## Ba3CaN2O in P4/mmm, No. 123
LDA results
calculated band gap: 0.00 eV

## Li2AlInSe4 in I-4
HISS results
calculated band gap: 3.71 eV

## ZnAs2Te in R3m, No. 160
HSE06+D3(BJ) results
calculated band gap: 0.76 eV

## BeZnTe2 in Pmn21
LDA results
calculated band gap: 1.82 eV

## ordered Nb0.4Ta0.6 in C2/m, No. 12, on the lattice of Nb2Mo3
HSE06 results
calculated band gap: 0.00 eV

## ordered CdSn0.5Ge0.5N2 in I-4, No. 82
HSE06 results
calculated band gap: 1.28 eV

## ordered AlP0.5As0.5 in P-4m2, No. 115, -2.4% uniaxial strain along [001]
LDA results
calculated band gap: 1.08 eV

## ordered In0.8Ga0.2P0.6As0.4 in R3m, No. 160
HSE06 results
calculated band gap: 0.71 eV

## YSc2Cu3O6 in C2/m, No. 12
DD-r²SCANH results
calculated band gap: 4.12 eV

## ZnCd4SSe4 in Imm2
optB88-vdW results
calculated band gap: 0.56 eV

## BaPbO3 in R-3
HISS+SOC results
calculated band gap: 3.68 eV

## ordered Mg0.5Zn0.5GeAs2 in I-4, No. 82
HSE06 results
calculated band gap: 1.13 eV

## KAgZn3S4 in Cm, No. 8
GW (G0W0 from PBE) results
calculated band gap: 2.10 eV

## ordered CuGa0.5Al0.5Se2 in I-4, No. 82
HSE06 results
calculated band gap: 1.79 eV
experimental value: CuGa0.5Al0.5Se2 (alloy): band gap 2.21 eV (single crystal, 10 K, from A exciton series, wavelength-modulated reflectivity)

## Sr2CaS3 in P-3m1, No. 164
GW (G0W0 from PBE) results
calculated band gap: 3.99 eV

## MgAu2F8 in C2/m, -3% biaxial strain in the (001) plane
r²SCAN+D3(BJ) results
calculated band gap: 2.25 eV

## ramsdellite-type titanium dioxide
DD-RSH-CAM results
calculated band gap: 5.23 eV
experimental value: TiO2 (phase not stated): band gap 3.1 eV (approximate)

## CaMgVI6 in P312, No. 149, +2% biaxial strain in the (0001) plane, other dimensions held
r²SCANh results
calculated band gap: 3.59 eV

## YScGa2N4 in P4mm, No. 99
AM05 results
calculated band gap: 0.41 eV

## Co5Al2In in I4/mmm, No. 139
HSE06 results
calculated band gap: 0.00 eV

## BeMg3Te4 in P-43m, No. 215
HSE12s results
calculated band gap: 3.23 eV

## Cs2Ag2TiS4 in C222, No. 21
HSE06 results
calculated band gap: 2.52 eV
experimental value: Cs2Ag2TiS4 (P42/mcm): optical gap 2.44 eV (at an unstated temperature, from optical measurements)

## boron sulfide (B2S3) in Cmc2_1, No. 36
HSE06 results
calculated band gap: 3.13 eV
experimental value: B2S3 (phase not stated): band gap 3.7 eV

## YPb2 in P21/m
HSE06 results
calculated band gap: 0.00 eV